First-principles data

## Fe3Si [Fm-3m]
WC results
magnetic moment: 1.2 μB per atom
experimental value: saturation moment per atom 1.2 μB (DO3, extrapolated to 0 K)

## Nb4VSe8 [P6_3/mmc, No. 194]
HSE results
magnetic moment: 0.2 μB per atom

## YMn2Sb2 [P-3m1, No. 164]
GGA-PBEsol results
magnetic moment: 0.0 μB per atom

## ScTaFe3Pt3 [P-4m2]
DFT-LDA results
magnetic moment: 0.7 μB per atom

## H2FeO2 [P-3m1, No. 164]
rev-vdW-DF2 results
magnetic moment: 0.8 μB per atom

## half-Heusler VNiAs [F-43m, No. 216]
r²SCAN results
magnetic moment: 0.7 μB per atom

## ferrous chromate (FeCrO4), free-standing 2D crystal, +3% in-plane uniaxial strain perpendicular to the shortest lattice vector, other dimensions fixed
PBE+U results
magnetic moment: 1.0 μB per atom

## tetragonal PbVO3
HSE results
magnetic moment: 0.2 μB per atom

## Mn2SeTe [P-6m2, No. 187]
BLYP results
magnetic moment: 0.0 μB per atom

## MnHgS2 [P-4m2, No. 115]
RPBE results
remark: not the ground state
magnetic moment: 1.2 μB per atom

## NbW2ReSe8 [P3m1, No. 156], shear strain of +3% between the [11-20] and [1-100] directions
PBE+D3(BJ) results
magnetic moment: 0.0 μB per atom

## Mn5Se8 [C2/m]
RPBE results
magnetic moment: 0.2 μB per atom

## Co3Pd3In2Sn2 [Pmm2, No. 25], in the unit cell of Co3Pd3In2Bi2
revPBE results
magnetic moment: 0.3 μB per atom

## VFeP2S6 [C2, No. 5], +1% (001) biaxial strain
DFT-LDA results
magnetic moment: 0.1 μB per atom

## LaCo2As2 [I4/mmm, No. 139]
DFT-LDA results
magnetic moment: 0.3 μB per atom
experimental value: net moment 0.176 μB/atom (with 1.98 Co atoms per formula unit, at 10 K, from the magnetisation in a field, on a polycrystal)

## MgCuCl4, sheet
AM05 results
magnetic moment: 0.2 μB per atom

## cubic gadolinium(III) oxide
HSEsol results
magnetic moment: 2.8 μB per atom

## SrMnO3 [Pm-3m], at 4.5 GPa
HSE results
magnetic moment: 0.6 μB per atom

## MoCo2Ni [Pmm2, No. 25]
GGA-PBEsol results
magnetic moment: 0.5 μB per atom

## Fe2Ni3Zn [P4/mmm, No. 123]
GGA-PBEsol results
remark: doubtful
magnetic moment: 1.1 μB per atom

## LiNi2PbF9 [C2/c, No. 15]
PBE+U results
magnetic moment: 0.2 μB per atom

## nickel (Ni)
PW91 results
magnetic moment: 0.6 μB per atom
experimental value: saturation moment per atom 0.6 μB (fcc)

## CdNiTiTe4, sheet, +1.5% biaxial strain in its plane
GGA-PBEsol results
magnetic moment: 0.0 μB per atom

## La2Ni3Ge5 [Ibam]
GGA-PBE results
magnetic moment: 0.0 μB per atom

## TaNbCo4 [P-3m1], +2% biaxial strain in the (0001) plane, other dimensions held
GGA-PBE results
magnetic moment: 0.4 μB per atom

## Rb2EuBe2F8 [R-3m]
PBE+U results
magnetic moment: 0.5 μB per atom

## CrTiVN3 [P-3m1, No. 164], in the unit cell of CrTiNbN3
LAK results
magnetic moment: 0.7 μB per atom

## potassium cobalt trifluoride (KCoF3) [P4/mmm, No. 123], -1% strain applied along the [100] axis
HSEsol results
magnetic moment: 0.0 μB per atom

## CoC2N2S2, free-standing 2D crystal, in-plane uniaxial ε = +1.5%, ⊥ shortest lattice translation
GGA-PBE results
magnetic moment: 0.1 μB per atom

## TaMnPtAl [F-43m, No. 216]
GGA-PBE results
magnetic moment: 0.2 μB per atom

## Ba3Sr3Mn2N6 [P-6, No. 174]
revPBE results
magnetic moment: 0.1 μB per atom

## Mn3Fe3Ge2 [P-6m2]
GGA-PBE results
magnetic moment: 1.3 μB per atom